Computed values

formula & theory & net magnetization [μB/atom] & measured \\
\hline
TiAl3-type Pt₃V & DFT (PBEsol) & 0.12 & saturation moment per atom = 0.025 μB (4.2 K, high-field magnetization to 150 kOe) \\